Calculated properties

Crystal	Symmetry	System	Functional	Remark	Top optical phonon [cm-1]	measured
Mg2PBr	P3m1, no. 156	(0001) plane strained biaxially by -2.4%	SevenNet-l3i5 (machine-learned potential)	without LO-TO splitting	312	-
Al2NP	P3m1, no. 156	pressurized to 5 GPa	r2SCAN meta-GGA	without LO-TO splitting	777	-
Al2ZnSnO6	P-6m2, no. 187	-	rigid-ion Morse (force field)	without LO-TO splitting	819	-
TiPBr	P3m1, no. 156	-	MACE-MPA-0+D3(BJ) (machine-learned potential)	without LO-TO splitting	294	-
LaNi2	P6/mmm	on the lattice of LaAg2	CHGNet 0.3.0 (machine-learned potential)	without LO-TO splitting	99	-
diamond-cubic Ge	-	-	LAK	without LO-TO splitting	296	highest zone-centre phonon 300.7 cm⁻¹ (diamond, single crystal, 298 K, Raman scattering)
CdSnO3	C2/m, no. 12	-	MACE-MPA-0 (machine-learned potential)	without LO-TO splitting	623	-
sulvanite Cu3VS4	-	-	MACE-MPA-0+D3(BJ) (machine-learned potential)	without LO-TO splitting	427	-
LaLuAl2O6	R32, no. 155	-	DFT (PBEsol)	without LO-TO splitting	759	-
In2AsSb	P3m1, no. 156	(0001) plane strained biaxially by +1%	DFT (PBE)	without LO-TO splitting	190	-
2H-SnS2	P-3m1, no. 164	(0001) plane strained biaxially by -0.8%	PBE+D3(BJ)	without LO-TO splitting	339	unstrained SnS2 (P-3m1): highest zone-centre phonon 339 cm⁻¹ (single crystal, room-temperature far-infrared reflectivity)
SrCa2F6	P-3m1, no. 164	-	r2SCAN meta-GGA	without LO-TO splitting	401	-
LaAlO3	I4/mcm, no. 140	+3% [001] uniaxial strain	PET-MAD-S 1.6 (machine-learned potential)	without LO-TO splitting	756	-
Sn2CGe	R3m, no. 160	-	PET-MAD-S 1.6 (machine-learned potential)	without LO-TO splitting	559	-
SiC	P63/mmc, no. 194	-	rev-vdW-DF2	without LO-TO splitting	996	SiC (3-layer polytype, F-43m): highest zone-centre phonon 795 cm⁻¹ (Raman)
RbKHgO2	I4mm	-1.2% uniaxial strain along [001]	DFT (PBE)	without LO-TO splitting	598	-
In5NAs4	I-4m2, no. 119	-	GFN1-xTB (tight binding)	without LO-TO splitting	366	-
BiNbO4	Cmmm, no. 65	-	DFT (PBE)	without LO-TO splitting	714	BiNbO4 (Pnna): highest zone-centre phonon 894 cm⁻¹ (powder, Raman scattering at room temperature)
TiMoCoAl	Pmmm, no. 47	+3% equibiaxial strain in (010), other strain components zero	PET-OMat-S (machine-learned potential)	without LO-TO splitting	334	-
ScAlO3	R3c, no. 161	(0001) plane strained biaxially by +1.5%	rigid-ion Morse (force field)	without LO-TO splitting	809	-
NiAl7	I4/mmm, no. 139	(001) plane strained biaxially by +3.6%	r2SCAN meta-GGA	without LO-TO splitting	357	-
Ta3Hf4VSi8	Pmm2, no. 25	-	PET-OMat-S (machine-learned potential)	without LO-TO splitting	386	-
zinc-blende GaSb	-	-	DFT (PBE)	without LO-TO splitting	209	highest zone-centre phonon 225.6 cm⁻¹ (zinc blende, Raman scattering)
Ba2ZrGeO6	Amm2	-	DFT (PBEsol)	without LO-TO splitting	714	-